Simulation summary

Task: estimate the r²SCAN result for Ga3AlAs4 [Cm].
Answer: calculated band gap 0.51 eV
Experimentally, Ga0.75Al0.25As (alloy, F-43m) has a band gap of 1.81 eV (film, 300 K, direct, reflectivity).

Q: What does PET-OMAD-S+D3(BJ) (machine-learned potential) give for BaSr3S4 [Cmmm]?
A: The volume is 26.9 Å³ per atom.

Q: What does GW (G0W0 from PBEsol) give for anatase-type SnO₂ [I4₁/amd]?
A: The calculated smallest direct gap is 3.876 eV.
Experimentally, SnO2 (P42/mnm) has a band gap of 3.6 eV (300 K, optical).

Q: What does rMS-RPBEl give for monoclinic TiRhCu [C2/c]?
A: The energy of formation is -0.50 eV per atom.

Q: What does rVV10 give for C15 LaCo2 [Fd-3m]?
A: The net moment is 0.41 μB per atom.

Q: What does r²SCAN give for rhombohedral InGa₅AlSb₇ [R3m]?
A: The calculated band gap is 0.28 eV.

Task: estimate the HSE result for triclinic In₄Ga₂AsP₃Sb₂ [P1].
Answer: calculated band gap 0.58 eV

Q: What does GGA-PBEsol give for tetragonal Pd₅PtCu₂ [I4/mmm]?
A: The longitudinal speed of sound in a polycrystal is 4.722 km/s, the transverse speed of sound in a polycrystal is 2.165 km/s and the elastic Debye temperature is 302.7 K.

Task: estimate the r²SCAN result for hexagonal TaC [P6̄2m] (lattice fixed to that of TaN).
Answer: mean distance to the nearest neighbour 2.123 Å and mean distance from the C site to its 5 nearest neighbours 2.140 Å

Q: What does r²SCAN give for rhombohedral TiSiC₂ [R3m] (+2% (0001) biaxial strain, out-of-plane dimension fixed)?
A: The lowest optical phonon at the zone centre (negative if imaginary) is 96.74 cm⁻¹, the mean electronic relative permittivity is 11.91 and the long-wavelength refractive index (mean over directions) is 3.452.

Q: What does optB86b-vdW give for orthorhombic ordered Si₀.₅Sn₀.₅ [Fmmm] (+0.8% biaxial strain parallel to (010))?
A: The calculated band gap is 0.00 eV.

Task: estimate the PBEsol+DMFT result for VCuPd2 [F222].
Answer: largest lasting moment of a d shell in the paramagnet 1.613 μB, largest instantaneous moment of a d shell 2.443 μB and mass enhancement of the quasiparticles 2.586